Compound; Symmetry; Case; expt.; Method; Remark; Theoretical energy gap [eV]
GeSSe; Cc; -; -; hybrid DFT (HSE06); -; 2.88
cubic strontium titanium oxide; Pm3̄m; under biaxial strain of +1% in the (001) plane, other dimensions fixed; unstrained SrTiO3 (Pm-3m): band gap = 3.2 eV (powder, photoelectrochemical photocurrent spectrum); WC; -; 1.72
Mg₂PBr; P3m1; -3.6% (0001) biaxial strain; -; GW (G0W0@LDA); -; 2.57
Ta3NbO10; Pmm2; -; -; HSE06@PBE; -; 3.64
trizinc diarsenide (Zn₃As₂); Pn3̄m; constrained to the Zn₃P₂ lattice; unstrained Zn3As2 (α): band gap = 0.93 eV (298 K); optB88-vdW; -; 0.00
Sb2POI; P4/nmm; -; -; DFT (PBEsol); -; 0.00
rubidium tribromoplumbate (RbPbBr₃); Pm3̄m; under 2 GPa; -; HSE06@PBE; -; 1.22
Ge₄SSe₃; Pm; under biaxial strain of +1% in the (001) plane, other dimensions fixed; GeS0.25Se0.75 (alloy, Pnma): band gap = 1.27 eV (nanostructure, diffuse reflectance); HSE06@PBE; -; 1.52
gallium monoselenide (GaSe); -; sheet, uniaxially strained in-plane by +3%, normal to a shortest lattice vector; -; HSE06@PBE; -; 2.27
rocksalt germanium(II) telluride; -; -; GeTe (amorphous): optical gap = 0.7 eV (298 K, Tauc extrapolation, optical absorption); PBE0; doubtful: the step to a band edge, which was taken from another method's bands, may not hold here; 1.15
B₆N₅As; Cm; under 12 GPa; -; DFT (r2SCAN); -; 0.68
Cd₂SeTe; R3m; +1% (0001) biaxial strain; -; DFT (PBEsol); -; 0.19